{"compound": "UVB4", "space_group": "Cmmm", "method": "r²SCAN", "D_calc [g/cm^3]": 9.16}
{"compound": "NiVF4", "space_group": "Cmmm", "method": "r²SCAN+U", "magnetic moment [Bohr magnetons per atom]": 0.17}
{"compound": "LaCoAlCmO6", "space_group": "P21", "method": "r²SCAN+U", "D_calc [g/cm^3]": 8.71, "energy relative to competing phases [meV/atom]": 22}
{"compound": "radium barium silver phosphide Ra₂BaAg₃P₃", "space_group": "P6̄2m, no. 189", "method": "r²SCAN", "calculated bandgap energy [eV]": 0.20}
{"compound": "silver bismuth iodide AgBiI₄", "space_group": "P2/m, no. 10", "method": "r²SCAN+rVV10", "E_f [eV atom⁻¹]": -0.41}
{"compound": "lithium iron germanide LiFeGe", "space_group": "Pmmn, no. 59", "method": "r²SCAN", "D_calc [g/cm^3]": 5.21, "energy relative to competing phases [meV/atom]": 77, "cohesion energy [eV atom⁻¹]": 3.52, "DOS at EF [per eV per atom]": 0.39}
{"compound": "ScTiO3", "space_group": "Pnma", "method": "r²SCAN", "maximum atomic magnetic moment μ_max [μ_B]": 0.60, "saturation magnetisation μ_0M_s [T]": 0.22, "E(lowest non-FM order) − E(FM) [meV per magnetic atom]": 9}
{"compound": "lithium iron oxide Li₁₀Fe₉O₁₉", "space_group": "P1̄, no. 2", "method": "r²SCAN+U", "maximum atomic magnetic moment μ_max [μ_B]": 3.98, "saturation magnetisation μ_0M_s [T]": 0.14, "E(lowest non-FM order) − E(FM) [meV per magnetic atom]": -71}
{"compound": "Rb₃Lu(PO₄)₂", "space_group": "P3̄m1, no. 164", "method": "r²SCAN", "calculated Eg^dir [eV]": 5.74}
{"compound": "KHCO₃", "space_group": "P1̄, no. 2", "method": "DD-RSH-CAM", "calculated bandgap energy [eV]": 10.54}
{"compound": "potassium cobalt manganese selenide K₂CoMnSe₄", "space_group": "C222, no. 21", "method": "r²SCAN", "V/N [Å3/atom]": 25.9}
{"compound": "MnAs₈Te", "space_group": "P2₁/m, no. 11", "method": "r²SCAN", "V/N [Å3/atom]": 25.6}
{"compound": "iron fluoride FeF₂", "space_group": "C2/m, no. 12", "system": "start: HSE06", "method": "G₀W₀@HSE06", "G₀W₀(HSE06) fundamental gap [eV]": 5.28, "minimum direct quasiparticle gap within a single spin channel (G_0W_0, HSE06 starting point) [eV]": 6.14, "CBM exchange splitting (G0W0, HSE06 starting point) [eV]": 0.73, "valence band edge spin splitting (HSE06+G0W0) [eV]": 2.24}
{"compound": "Se", "space_group": "C2/c, no. 15", "method": "HSE", "calculated Eg^dir [eV]": 1.03, "expt.": "Se (P3221): smallest direct gap 1.95 eV (at an unstated temperature)"}
{"compound": "manganese nickel zinc arsenide Mn₂NiZnAs₂", "space_group": "C2, no. 5", "method": "r²SCAN", "E_f [eV atom⁻¹]": -0.23}
{"compound": "Tl3ScF6", "space_group": "Imm2", "method": "r²SCAN", "magnetic moment [Bohr magnetons per atom]": 0.00}
{"compound": "PbLaO₂Cl", "space_group": "P2₁/m, no. 11", "method": "r²SCANh", "V/N [Å3/atom]": 22.6}
{"compound": "SbTeCl", "space_group": "P3m1, no. 156", "method": "AFQMC on cohesion (with the RPA's size correction)", "auxiliary-field QMC cohesive energy E_coh [eV atom⁻¹]": 2.69, "correlation share of E_coh [%]": 72}
{"compound": "YSbAs", "space_group": "P1̄, no. 2", "method": "r²SCAN", "E_f [eV atom⁻¹]": -0.90}
{"compound": "UPtGa₂ intermetallic", "space_group": "Cmcm, no. 63", "method": "GGA-PBE", "maximum atomic magnetic moment μ_max [μ_B]": 2.09, "saturation magnetisation μ_0M_s [T]": 0.00, "absolute spin polarisation at the Fermi level [%]": 0.0, "E(lowest non-FM order) − E(FM) [meV per magnetic atom]": -11}
{"compound": "lithium lanthanum manganese germanide LiLaMnGe₂", "space_group": "I4̄m2, no. 119", "method": "r²SCAN", "D_calc [g/cm^3]": 5.79, "energy relative to competing phases [meV/atom]": 11, "cohesion energy [eV atom⁻¹]": 3.96, "DOS at EF [per eV per atom]": 0.46}
{"compound": "Ga₂SeS", "space_group": "P6₃mc, no. 186", "method": "r²SCAN+rVV10", "E_f [eV atom⁻¹]": -0.71}
{"compound": "iron vanadium telluride FeVTe", "space_group": "F4̄3m, no. 216", "system": "double counting: fixed, kelvin: 600", "method": "PBEsol+DMFT at 600 K with a fixed double counting", "magnetic-ion character at the poorer band edge in DMFT, set to 0 if gapless or if a wide band determines the gap [%]": 0.0}
{"compound": "Zr₃W intermetallic", "space_group": "Pm3̄n, no. 223", "method": "GGA-PBE", "V/N [Å3/atom]": 20.7}